DFT results

LDA run on InAuZrCl6 [P3m1, No. 156] finished: ⟨ε∞⟩ = 4.024, zero-frequency electronic refractive index (directional average) = 2.006
r2SCAN run on AgAsSnS4 [Imma, No. 74] finished: formation energy per atom = -0.28 eV per atom
PBEsol run on SrCu2 [P6/mmm, No. 191] finished: density of states within about 0.2 eV of the Fermi energy = 0.384 states/eV per atom, Fermi velocity averaged over the Fermi surface = 6.912 10⁵ m/s, GH = 24.61 GPa, Young's modulus (Voigt–Reuss–Hill average) = 63.93 GPa, single-crystal elastic constant C11 = 96.30 GPa, single-crystal elastic constant C12 = 47.53 GPa
PBEsol run on TiTaAl6 [P4/mmm] finished: formation energy per atom = -0.37 eV per atom
PET-OMAD-S (machine-learned potential) run on NbRhSb [F-43m] finished: volume per atom = 19.2 Å³/atom
MACE-MPA-0 (machine-learned potential) run on Sr4PbTe4Se [Cm, No. 8] finished: bulk modulus = 36 GPa
r2SCAN run on CoNiFe [Imm2, No. 44] finished: density of states within about 0.2 eV of the Fermi energy = 0.802 states/eV per atom, Fermi velocity averaged over the Fermi surface = 3.190 10⁵ m/s, spin polarisation near the Fermi level = -67.51 %, maximum spin magnetic moment on a single atom = 2.924 μB
r2SCAN+D3(BJ) run on 1T-titanium disulfide [P-3m1, No. 164] finished: volume per atom = 19.0 Å³/atom [measured: volume 19.14 Å³/atom (diffraction)]
PET-OMat-S (machine-learned potential) run on ZrRuSn [P-62m] finished: formation energy per atom = -0.53 eV per atom
MS-B86bl run on SrZnHgAl2 [Cmcm, No. 63] finished: calculated VBM–CBM gap = 0.00 eV
r2SCAN+rVV10 run on CoPtSe4 [P2/m, No. 10], ε_[010] = -1.5%, uniaxial finished: lowest q = 0 optical phonon frequency ν_opt (minus sign if imaginary) = 115.4 cm-1
LDA run on Fe2SnGe [P4/mmm, No. 123] finished: formation energy per atom = 0.08 eV per atom